First-principles data

At the LDA level, Li2MgPbSe4 (space group I-4) shows a reciprocal of the direction-averaged inverse hole effective mass of 0.414 m_e. At the PBEsol level, Ga$_{4}$BAs$_{5}$ (space group I$\bar{4}$m2, #119) (ε_[100] = +1%, uniaxial) shows a lowest zone-center optical phonon frequency (negative if imaginary) of 59.32 cm-1. According to PET-OMAD-S (machine-learned potential), YWO$_{4}$ (space group Cmmm, #65) (remark: without LO-TO splitting) has a top zone-centre optical mode of 772 cm-1. At the GFN1-xTB (tight binding) level, rhombohedral bismuth telluride (ε_[1$\bar{1}$00] = -1.2%, uniaxial) shows a lowest zone-center optical phonon frequency (negative if imaginary) of 45.49 cm-1. According to r2SCAN, AgZn2AlO4 (space group I-42m) (remark: without LO-TO splitting) has a top zone-centre optical mode of 733 cm-1. According to PET-MAD-S 1.6 (machine-learned potential), Nb$_{4}$N$_{5}$ (space group I4/m, #87) (under biaxial strain of +1.6% in the (001) plane) (remark: without LO-TO splitting) has a top zone-centre optical mode of 584 cm-1. At the r2SCAN level, Mo4W5 (space group P-3m1) (+1.5% shear strain between [1-100] and [0001]) shows an electronic DOS in a window of about ±0.2 eV centered on the Fermi energy of 0.480 states/eV per atom, an energy relative to the unstrained structure of 1.635 meV/atom and a shearing stress (τ) of 2.292 GPa. At the HSE06 level, AsPO$_{4}$ (space group Cmcm, #63) shows a CBM effective mass of 1.30 m_e. According to HSE12s, Ba$_{2}$STe (space group R3m, #160) has a calculated minimum direct band gap of 2.683 eV. According to r2SCAN, Lu$_{3}$RhNi$_{2}$ (space group P4/mmm, #123) has a lowest zone-center optical phonon frequency (negative if imaginary) of 58.50 cm-1. According to r²SCAN+SOC, InSc$_{2}$Hf (space group P4/mmm, #123) has an electronic DOS in a window of about ±0.2 eV centered on the Fermi energy of 0.898 states/eV per atom and an average Fermi velocity of 3.389 10⁵ m/s. At the GW (G0W0@r²SCAN) level, MgZn$_{2}$Se$_{3}$ (space group P$\bar{4}$m2, #115) shows a calculated electronic band gap of 3.05 eV. At the GFN1-xTB (tight binding) level, B$_{5}$N$_{4}$Sb (space group I$\bar{4}$, #82) shows a single-crystal elastic constant C13 of 155.7 GPa, a single-crystal elastic constant C33 of 460.7 GPa, a single-crystal elastic constant C44 of 219.2 GPa, a Poisson's ratio from the Hill-averaged bulk and shear moduli of 0.221, a Vickers hardness predicted by an empirical model of 24.86 GPa and a polycrystalline longitudinal sound velocity of 9.695 km s⁻¹. According to r2SCAN, Co$_{2}$NiGe$_{2}$ (space group R3m, #160) (remark: without LO-TO splitting) has a top zone-centre optical mode of 280 cm-1. At the MACE-MPA-0 (machine-learned potential) level, PdTeSe (space group Pmn2$_{1}$, #31) shows a volume per atom of 23.5 Å³ per atom. According to OFR2, FeCoNi$_{2}$ (space group P4/mmm, #123) (under biaxial strain of -2% in the (001) plane) has a net magnetic moment μ of 1.38 Bohr magnetons per atom. At the PBE0+SOC level, LuAgSeTe (space group R$\bar{3}$m, #166) shows a volume per atom of 26.5 Å³ per atom. At the HSE06 level, Sc$_{2}$NO (space group C2/m, #12) shows an electronic DOS in a window of about ±0.4 eV centered on the Fermi energy of 0.226 states/eV per atom. According to PBEsol, TiPd5Si4 (space group P4/mmm) has a bulk modulus B of 172 GPa. At the PBEsol+DMFT level, YRh$_{2}$NiB (space group P4/mmm, #123) shows a largest paramagnetic-state d-shell local moment at long times of 0.017 μ_B and a largest instantaneous d-electron local moment of 1.194 μ_B. According to r²SCAN+rVV10, 2H-silicon carbide (under biaxial strain of -1.5% in the (11$\bar{2}$0) plane) has a calculated electronic band gap of 2.56 eV. As measured, unstrained SiC (2H, P63mc) has a band gap of 3.2 eV. At the PET-OMat-S (machine-learned potential) level, BaRuAs (space group P4/nmm) (-1% biaxial strain in the (001) plane) shows a lowest zone-center optical phonon frequency (negative if imaginary) of 60.56 cm-1. According to PBEsol, Bi2O2Se (space group I4/mmm) (+1% uniaxial strain along [001]) has a lattice parameter along the a axis of 3.867 Å, a c-axis length of 12.27 Å, a density of 9.576 g cm⁻³, a mean nearest-neighbor separation of 2.507 Å, a min. Se–1NN distance of 3.269 Å and a maximum distance from Se to its first-shell neighbors of 3.867 Å. Experiment gives unstrained Bi2O2Se (I4/mmm) a = 3.891, c = 12.21 Å (quoted from Boller 1973). At the PET-MAD-S 1.6 (machine-learned potential) level, Sc2S3 (space group Fddd) shows a volume per atom of 21.4 Å³ per atom. According to PBEsol, Na$_{2}$MoOF$_{5}$ (space group I4mm, #107) has a ΔH$_{f}$ of -2.50 eV per atom. At the rev-vdW-DF2 level, Sc$_{4}$Ge$_{2}$Br$_{3}$Cl (space group Cm, #8) shows an electronic DOS in a window of about ±0.2 eV centered on the Fermi energy of 0.217 states/eV per atom. According to HSE06, potassium nitrate-III has a calculated minimum direct band gap of 5.117 eV. According to MACE-MPA-0 (machine-learned potential), CsLiMgTe$_{2}$ (space group C2/m, #12) has a ΔH$_{f}$ of -1.08 eV per atom. According to r2SCAN, CaSnSe2 (space group R-3m) has a volume per atom of 27.3 Å³ per atom. According to HSE06, Hf$_{3}$TiIr$_{4}$ (space group Imm2, #44) (under biaxial strain of -1.5% in the (100) plane) (remark: without LO-TO splitting) has a top zone-centre optical mode of 254 cm-1. At the r2SCAN level, CsRbTeF$_{6}$ (space group P3, #143) (under biaxial strain of -1% in the (0001) plane) shows a total (electronic + ionic) dielectric constant of 7.8. At the r²SCAN+D3(BJ) level, Hf$_{3}$TeSe$_{5}$ (space group P31m, #157) shows a CBM effective mass of 0.47 m_e.